Simulation summary

FeNi5 [#164], -2.4% [0001] uniaxial strain | PBE | lattice constant a: 2.510 Å | lattice constant c: 11.96 Å | density: 8.883 g/cm³ | mean distance to the nearest neighbour: 2.461 Å | shortest distance from Fe to its first shell of neighbours: 2.473 Å | longest distance from Fe to its first shell of neighbours: 2.510 Å
Ge2N2O [#36] | PBEsol | volume: 14 Å³ per atom [lab value: volume = 13.68 Å³/atom (diffraction)]
Mo2RhPtAl4 [R-3m], at 12 GPa | r2SCAN+rVV10 (remark: doubtful) | spin polarisation near the Fermi level: -71.63 %
GeSnO3 [Pm-3m] | LAK | calculated smallest direct gap: 2.825 eV
SnSi4C5 [#160] | revPBE+D3(BJ) | hole mass (harmonic mean over directions): 0.611 m_e
LiBiTi2O6 [#146], ε_biax = +2% in the (0001) plane, all other strains zero | SevenNet-0 (machine-learned potential) | energy relative to the unstrained cell: 7.056 meV/atom | mean in-plane stress, positive in tension: 4.613 GPa
SrCd2Sb2 [#164], +2.25% equibiaxial strain in (10-10) | PBE | lattice constant c: 8.072 Å | density: 5.703 g/cm³ | mean distance to the nearest neighbour: 3.014 Å | shortest distance from Sb to its first shell of neighbours: 2.912 Å | longest distance from Sb to its first shell of neighbours: 3.459 Å | strain normal to the (10-10) plane: -1.456 % [lab value: unstrained SrCd2Sb2 (P-3m1): a = 4.709, c = 7.822 Å (diffraction)]
Ta3VSe10 [#38] | r²SCAN (remark: doubtful) | mean electron mass: 1.26 electron masses
cubic perovskite barium iridium trioxide | RPBE | energy of formation: -1.5 eV per atom
MnCoPd2 [#47], +0.5% [001] uniaxial strain | PBE | density of states within about 0.2 eV of the Fermi level: 0.828 states/eV per atom | mean Fermi velocity: 3.069 10⁵ m/s | spin polarisation near the Fermi level: -62.64 % | largest spin moment on one atom: 3.627 μB | energy relative to the unstrained cell: 0.248 meV/atom | uniaxial stress, positive in tension: 0.992 GPa
La3FeAl2O9 [#123] | MACE-MPA-0 (machine-learned potential) | lowest optical phonon at the zone centre (negative if imaginary): 53.95 cm⁻¹
tantalum(IV) chloride [#124] | MACE-MPA-0 (machine-learned potential) | volume: 28 Å³ per atom [lab value: TaCl4 (C2/m): volume = 24.57 Å³/atom (diffraction)]
Zn4Ta2O9 [#165], +2% equibiaxial strain in (10-10) | LDA (remark: doubtful) | hole mass (harmonic mean over directions): 1.486 m_e | energy relative to the unstrained cell: 6.524 meV/atom
SbSe3 [P4/mmm], on the lattice of AgSe3 | PBE+D3(BJ) | density of states within about 0.2 eV of the Fermi level: 0.494 states/eV per atom | mean Fermi velocity: 11.88 10⁵ m/s
β-quartz silicon(IV) oxide, ε_biax = -3% in the (0001) plane, all other strains zero | PBEsol (remark: doubtful) | energy relative to the unstrained cell: 23.15 meV/atom
B2NP [#160], ε_biax = +2% in the (0001) plane, all other strains zero | LDA | energy relative to the unstrained cell: 11.39 meV/atom | mean in-plane stress, positive in tension: 10.44 GPa